First-principles data

With r2SCAN meta-GGA, we obtain for Y5Pt2Bi (space group I4/mcm) a magnetization M of 0.00 Bohr magnetons per atom.
With r2SCAN meta-GGA, we obtain for TiTa3N6 (space group R3) a magnetization M of 0.00 Bohr magnetons per atom.
Calculations on Sc3WN5 (space group C2/c) with r2SCAN meta-GGA yield a magnetization M of 0.00 Bohr magnetons per atom.
With r2SCAN+rVV10, we obtain for SiSeF8 (space group I-4) a magnetization M of 0.00 Bohr magnetons per atom.
With r2SCAN meta-GGA, we obtain for MnFe2S4 (space group Pmn21) a magnetization M of 0.00 Bohr magnetons per atom.
Calculations on AlWO5 (space group P4/nmm) with r2SCAN+rVV10 (remark: the magnetic order is undecided) yield a magnetization M of 0.14 Bohr magnetons per atom.
Calculations on ZnGa2Te4 (zinc gallium telluride) (space group I-42m) with r2SCAN+rVV10 yield a magnetization M of 0.00 Bohr magnetons per atom.
Calculations on PNTe (space group P-1) with r2SCAN+rVV10 yield a magnetization M of 0.00 Bohr magnetons per atom.
With r2SCAN+rVV10, we obtain for Y3RuSb6 (space group R-3m) a magnetization M of 0.00 Bohr magnetons per atom.
With r2SCAN+U, we obtain for CuNiO2 (space group Cmcm) a magnetization M of 0.00 Bohr magnetons per atom.
Calculations on ZrMnOs (space group Imma) with r2SCAN meta-GGA yield a magnetization M of 0.00 Bohr magnetons per atom.
With r2SCAN meta-GGA, we obtain for ZrSnGe2 (space group P21/c) a magnetization M of 0.00 Bohr magnetons per atom.
Calculations on Na3BiO4 (space group P2/c) with r2SCAN meta-GGA yield a magnetization M of 0.00 Bohr magnetons per atom.
With r2SCAN+rVV10, we obtain for CsCuPo3Se (space group P212121) a magnetization M of 0.00 Bohr magnetons per atom.
With r2SCAN+U, we obtain for cubic perovskite SrCoO3 (space group Pm-3m) a magnetization M of 0.58 Bohr magnetons per atom. Measurements on it find a saturation moment per atom of 0.5 μB (cubic perovskite).
Calculations on Zn2TeSe (space group I-42d) with r2SCAN+rVV10 yield a magnetization M of 0.00 Bohr magnetons per atom.